DFT results

At the HSE06 level, cristobalite-type BO₄P in I4̄, tetragonal (-1% [110] uniaxial strain) shows a theoretical minimum direct energy gap of 9.417 eV.

At the r2SCAN level, BiF₆Li in R3̄, rhombohedral shows a theoretical minimum direct energy gap of 3.359 eV.

At the PBE level, ZrHfO4 in P4/mmm shows a theoretical minimum direct energy gap of 3.460 eV.

According to HSEsol, Al₄InN₆Sc in Cm, monoclinic (+1.5% biaxial strain parallel to (010)) has a theoretical minimum direct energy gap of 4.110 eV.

According to HSE06@PBE, MgO₄SnZn in Imma, orthorhombic (+3% biaxial strain parallel to (001)) has a theoretical minimum direct energy gap of 3.300 eV.

According to r2SCAN0, Sr3HfTi2O9 in P4/mmm has a theoretical minimum direct energy gap of 4.600 eV.

At the GLLB-SC level, Ge₆N₈Sr in Imm2, orthorhombic shows a theoretical minimum direct energy gap of 5.188 eV.

At the HSE06@PBE level, O₃W in P4̄2₁m, tetragonal shows a theoretical minimum direct energy gap of 2.790 eV. In the lab, O3W (P21/c) shows a smallest direct gap of 3.5 eV (direct optical gap, photoelectrochemical).

According to HSE06@PBE, F₅InOSb in C2/m, monoclinic has a theoretical minimum direct energy gap of 1.787 eV.

At the HSE06@PBE level, ZnP2O6 in C2/c (+6.75% shear strain between [001] and [010]) shows a theoretical minimum direct energy gap of 6.647 eV.

At the PBE+D3(BJ) level, ordered SbTe₀.₅Se₀.₅ in P3m1, trigonal (remark: doubtful: the gap is so narrow that the bands may be crossed or inverted) shows a theoretical minimum direct energy gap of 0.129 eV.

At the PBEsol level, zinc-blende CdS (-1% biaxial strain parallel to (110)) shows a theoretical minimum direct energy gap of 0.995 eV. In experiments on unstrained CdS (zincblende, F-43m), the band gap is 2.4 eV (300 K, direct).

According to PBE0@PBE, wurtzite MgS in P6₃mc, hexagonal (-0.8% biaxial strain parallel to (0001)) has a theoretical minimum direct energy gap of 5.295 eV.

According to r2SCAN, TlBr in F-43m (on the lattice of TlCl) has a theoretical minimum direct energy gap of 3.002 eV. Measurements on unstrained TlBr (Pm-3m) find a smallest direct gap of 3.02 eV.

At the LDA+U level, Ba₃O₉SnTi₂ in Cmmm, orthorhombic shows a theoretical minimum direct energy gap of 2.783 eV.

At the PBE0 level, ordered Ga₀.₅Al₀.₅As₀.₅Sb₀.₅ in Pm, monoclinic shows a theoretical minimum direct energy gap of 1.349 eV.

According to HSE06@PBE, O₆Si₂Sn in C2, monoclinic (+2% [001] uniaxial strain) has a theoretical minimum direct energy gap of 5.397 eV.

At the HSE06@PBE level, ordered PbS₀.₅Te₀.₅ in C2/m, monoclinic shows a theoretical minimum direct energy gap of 1.646 eV.

According to r2SCAN, collinsite (Ca₂H₄MgO₁₀P₂) has a theoretical minimum direct energy gap of 6.464 eV.

According to HSE06@PBE, ordered Si₀.₂₅Ge₀.₇₅S₂ in C2, monoclinic has a theoretical minimum direct energy gap of 3.055 eV.

According to PBEsol, As₅Ga₆P in P3m1, trigonal (-2.4% biaxial strain parallel to (101̄0)) has a theoretical minimum direct energy gap of 0.348 eV.

According to GW (G₀W₀@PBE), CdMgO₃Sn in P4mm, tetragonal (at 6 gigapascals) has a theoretical minimum direct energy gap of 2.046 eV.

According to GW (G₀W₀@PBEsol), wurtzite AlN in P63mc (-0.75% biaxial strain in the (0001) plane) has a theoretical minimum direct energy gap of 5.928 eV. When unstrained AlN (2H, P63mc) is measured, the band gap is 6.2 eV (direct).

At the HSE06@PBE level, beta-NaS in P63/mmc (at 6 GPa) shows a theoretical minimum direct energy gap of 2.451 eV.

At the r2SCAN level, S in P3221 shows a theoretical minimum direct energy gap of 2.711 eV.

At the GLLB-SC level, Hf₂KO₆Sc in Amm2, orthorhombic (at 7.5 gigapascals) shows a theoretical minimum direct energy gap of 6.819 eV.

According to HSE06@PBE, Ga₂O₃ in Cc, monoclinic has a theoretical minimum direct energy gap of 4.478 eV. When Ga2O3 (β, C2/m) is measured, the smallest direct gap is 4.9 eV (ARPES).

According to MS2, AlPb2NbO6 in Pmm2 has a theoretical minimum direct energy gap of 1.834 eV.

At the PW91 level, wurtzite GaP in P63mc shows a theoretical minimum direct energy gap of 1.369 eV. Experimentally, GaP (P63mc) has a band gap of 2.19 eV (nanostructure, film, 10 K, photoluminescence excitation).

At the HSE06 level, a sheet of WTe2 shows a theoretical minimum direct energy gap of 1.528 eV.

At the PBEsol+U level, Mg2ZnO3 in P-3m1 shows a theoretical minimum direct energy gap of 3.229 eV.

According to PBEsol, a sheet of CdI2 has a theoretical minimum direct energy gap of 2.670 eV.